- Sn₄Pb (I4̄m2): PET-MAD-S 1.6 (machine-learned potential) lowest optical-branch frequency at the BZ center (negative for an imaginary mode) 24.63 cm^-1
- NbHf₂TiO₈ (C2/m), V_Hf⁰, 36-atom supercell, referenced to the pure elements: SevenNet-l3i5 (machine-learned potential) formation energy 7.2 eV
- selenium (P3₁21), S_Se, 1 of 27 replaced: HSE06@PBE calculated largest spacing between adjacent energy levels near the Fermi level 1.017 eV, calculated energy gap between occupied and unoccupied states 1.017 eV; vs experimental value: undoped Se (grey (trigonal), P3121): band gap 1.8 eV
- SnNaP (P6₃mc): TPSS calculated band gap 0.6 eV; vs experimental value: optical gap 0.95 eV (from a Tauc plot for an indirect gap, at an unstated temperature, by diffuse reflectance)
- 2H-aluminium phosphide(101̄0) slab, 13.4 Å thin film: r2SCAN meta-GGA average nearest-neighbor distance 2.331 angstrom, separation of the film's two opposite outermost atomic planes 11.52 angstrom, smallest interatomic separation 2.245 angstrom
- TiSnS4 (P-3m1), neutral Sn vacancy, 24-atom cell, from the pure elements: optB86b-vdW (remark: doubtful: it includes the strain energy of another functional's geometry) formation energy 3.3 eV
- BaSrHfTiO6 (F-43m): DFT (PBE) V/N 14 A^3/atom
- MoReS2Te2 (Imm2): DFT (PBE) DOS within ~0.4 eV of EF 0.401 states/eV per atom
- molybdenum(IV) sulfide, Fe_Mo in a sheet, x_Fe = 8.33%: DFT-LDA E_vac − EF 5.1 eV
- ilmenite-type LiNbO3 (R-3), neutral Nb-on-Li antisite, 40-atom cell, from the pure elements: WC (remark: doubtful: it includes the strain energy of another functional's geometry) formation energy 2.5 eV
- WTa₂(100) slab (Fmmm), 4.8 Å thin film: DFT (PBEsol) average nearest-neighbor distance 2.627 angstrom, separation of the film's two opposite outermost atomic planes 2.878 angstrom, smallest interatomic separation 2.604 angstrom
- rhombohedral lanthanum gallate, Ga_La⁰, 30-atom supercell, referenced to the pure elements: DFT (PBEsol) formation energy 6.0 eV
- SnSi5 (Imm2), (010) surface, 17.8 Å film, hydrogen-capped: DFT-LDA calculated band gap 0.5 eV
- BiGaFeMn(100) slab (Pmn2₁), 4.1 Å thin film: DFT (PBEsol) surface formation energy 1.0 J/m²
- VSn4S10 (C2/m): PBE+D3(BJ) total magnetic moment per atom 0.1 Bohr magnetons per atom
- YNbN2S (P-6m2): DFT (PBEsol) stiffness matrix element C44 77.27 GPa
- BiSbSeTe₂, sheet: DFT (PBEsol) calculated largest spacing between adjacent energy levels near the Fermi level 0.530 eV, calculated energy gap between occupied and unoccupied states 0.530 eV
- Sc2InAl2N5 (Cm): PBE0 calculated largest spacing between adjacent energy levels near the Fermi level 3.596 eV, calculated energy gap between occupied and unoccupied states 3.596 eV
- hcp iron(112̄0) slab (P6₃/mmc), 6.1 Å thin film: DFT (PBE) (remark: doubtful) calculated band gap 0.0 eV; vs experimental value: bulk Fe (phase not stated): band gap 0 eV (a metal, no gap)
- CsK5Cl6 (C2/m), Te substituting for Cl (next to 6 K), 16.7% Te: DFT (PBE) lattice constant a 16.12 angstrom, unit-cell edge length b 4.383 angstrom, lattice constant c 13.39 angstrom, average nearest-neighbor distance at the 6-coordinate dopant site 3.534 angstrom, ΔV/V (per-atom volumes) 5.481 %
- Ga₃As₂Sb(100) slab (C2), 18.5 Å thin film: PW91 ionization energy 4.6 eV
- orthorhombic palladium monosilicide(010) slab, 6.9 Å thin film: WC (remark: doubtful) DOS within ~0.2 eV of EF 0.407 states/eV per atom
- Ga₃AlZnCdO₈ (Cm): HSE06@PBE calculated band gap 2.8 eV
- LaPd2Ge2 (I4/mmm): PBEsol+SOC calculated band gap 0.0 eV; vs experimental value: band gap 0 eV (a metal, no gap)